First-principles data

Calculations on LaNiO3 in Pm-3m with DFT-PBE yield a density of states N(E) averaged over approximately E_F ± 0.2 eV of 0.246 states/eV per atom.
Calculations on Cu3TeS3Cl in R3m, #160 ((0001) in-plane biaxial strain of -1.6%) with DFT-PBE yield an energy relative to the unstrained structure of 3.392 meV atom⁻¹ and an average in-plane stress (σ_xx + σ_yy)/2 (tensile > 0) of -1.559 GPa.
Calculations on Ag9InAuBi in P3m1 with DFT-PBEsol (remark: doubtful) yield a density of states N(E) averaged over approximately E_F ± 0.4 eV of 0.271 states/eV per atom.
Calculations on PbSn2Si in P-4m2, #115 (in the Sn2GeSi lattice) with PET-MAD-S 1.6 (machine-learned potential) yield a lowest zone-centre optic mode frequency (negative when imaginary) of -30.11 cm⁻¹.
Calculations on ZnBaAsF in P4/nmm, #129 (-0.8% [100] uniaxial strain) with PET-OMAD-S+D3(BJ) (machine-learned potential) yield an energy relative to the unstrained structure of 0.376 meV atom⁻¹ and a σ_uniaxial (tensile > 0) of -0.751 GPa.
With DFT (LDA), we obtain for CdCoO2 in R3m (remark: not the ground state) an E_f of -0.92 eV atom⁻¹.
With DFT-PBEsol, we obtain for Ti2PbCaO6 in P4/mmm, #123 an E_f of -2.81 eV atom⁻¹.
With DFT (LDA), we obtain for B2 potassium iodide an average ε_∞ of 3.580, an isotropically averaged refractive index n(λ → ∞) of 1.892 and an optical anisotropy Δn (n_e − n_o) of 0.000. Measurements on KI (NaCl structure, Fm-3m) find an electronic permittivity of 2.69 (square of refractive index). Measurements on KI (cubic, Fm-3m) find a refractive index of 1.631 (single crystal, at 2000 nm, 298 K).
Calculations on BaAl2SnO6 in P4/mmm with DFT-PBEsol yield a length of lattice vector a of 3.799 Å, a lattice parameter c of 7.388 Å, a density ρ of 6.323 g/cm³, an avg. NN distance r_NN of 2.009 Å, a min. Sn–1NN distance of 2.497 Å and a longest Sn–X distance (X = first-shell neighbor) of 2.686 Å.
With PBE+U, we obtain for V2Li5F13 in C2/m, #12 a maximum site-projected spin moment of 1.010 μB.
With DFT-PBEsol, we obtain for half-Heusler PtTiGe in F-43m, #216 ((111) in-plane biaxial strain of +1%) a length of lattice vector a of 5.944 Å, a density ρ of 9.982 g/cm³, an avg. NN distance r_NN of 2.558 Å, a min. Pt–1NN distance of 2.557 Å, a longest Pt–X distance (X = first-shell neighbor) of 2.580 Å and a strain perpendicular to the (111) plane of -0.764 %. Measurements on unstrained PtTiGe (F-43m) find a = 5.935 Å (powder, diffraction).
Calculations on ordered Sr0.5Ba0.5TiO3 in P4/mmm, #123 ((001) in-plane biaxial strain of -1%) with rev-vdW-DF2 yield a calculated minimum direct band gap of 2.046 eV. When Sr0.5Ba0.5TiO3 (alloy, Pm-3m) is measured, the smallest direct gap is 3.96 eV (film, optical transmittance).
With DFT (LDA), we obtain for Ge3Sn2C3 in P3m1, #156 (+2.4% [0001] uniaxial strain) a density of states N(E) averaged over approximately E_F ± 0.2 eV of 0.322 states/eV per atom.
Calculations on Nb3Ta3AsP5 in Cm, #8 (-2.4% [001] uniaxial strain) with PET-MAD-S 1.6 (machine-learned potential) yield a volume per atom of 16.0 Å³/atom.
With DFT-PBEsol, we obtain for ZnTe in F-43m (remark: doubtful) an average ε_∞ of 9.072 and an isotropically averaged refractive index n(λ → ∞) of 3.012. Measurements on it find an electronic permittivity of 7.28 (sphalerite) and a refractive index of 2.8 (zincblende, at 1030 nm).
With HSE06@PBE, we obtain for a sheet of ordered WSe1.5S0.5 (in-plane ε_xx = ε_yy = +1.2%) a calculated E_g of 2.00 eV.
With CHGNet 0.3.0 (machine-learned potential), we obtain for ordered Cd0.5Zn0.5WO4 in P2, #3 (+3% axial strain along [010] at fixed cross-section) an energy relative to the unstrained structure of 3.632 meV atom⁻¹ and a σ_uniaxial (tensile > 0) of 2.841 GPa.
Calculations on ordered W0.875Mo0.125 in P-4m2, #115 (+2% [110] uniaxial strain) with DFT-PBEsol yield an energy relative to the unstrained structure of 6.135 meV atom⁻¹ and a σ_uniaxial (tensile > 0) of 5.994 GPa.
With DFT-PBEsol, we obtain for cubic tricesium hexafluoroaluminate in Fm-3m, #225 (+2% [111] uniaxial strain) an ε_s of 12.0.
Calculations on ScSnSbS4 in I-4m2, #119 with DFT-PBEsol yield an E_f of -0.83 eV atom⁻¹.
With PET-OMat-S (machine-learned potential), we obtain for B2 NiMn in Pm-3m (-2% biaxial strain in the (001) plane) an energy relative to the unstrained structure of 1.775 meV atom⁻¹ and an average in-plane stress (σ_xx + σ_yy)/2 (tensile > 0) of -1.045 GPa.
With r2SCAN+D3(BJ), we obtain for Ti2CTe2 in I4/mmm, #139 (pressurized to 6 GPa) a density of states N(E) averaged over approximately E_F ± 0.2 eV of 0.590 states/eV per atom.
Calculations on Cu2RuTa in P4/mmm, #123 with PET-OMat-S (machine-learned potential) yield an arithmetic mean of the Voigt and Reuss shear moduli of 68.51 GPa, a Young's modulus E in the Hill approximation of 184.6 GPa, an elastic stiffness coefficient c11 of 286.9 GPa, an elastic stiffness coefficient c12 of 223.2 GPa, an elastic stiffness coefficient c13 of 147.9 GPa and an elastic stiffness coefficient c33 of 239.8 GPa.
With PET-OMat-S (machine-learned potential), we obtain for ZnCdSiTe4 in Ama2, #40 an E_f of -0.28 eV atom⁻¹.